## MgZrNb2S6 in Cm, No. 8
r2SCAN results
average volume per atom: 19.6 Å³ per atom

## Cu2S in Pn-3m
r2SCAN results
average volume per atom: 19.7 Å³ per atom
expt.: Cu2S (P43212): volume = 15.02 Å³/atom (diffraction)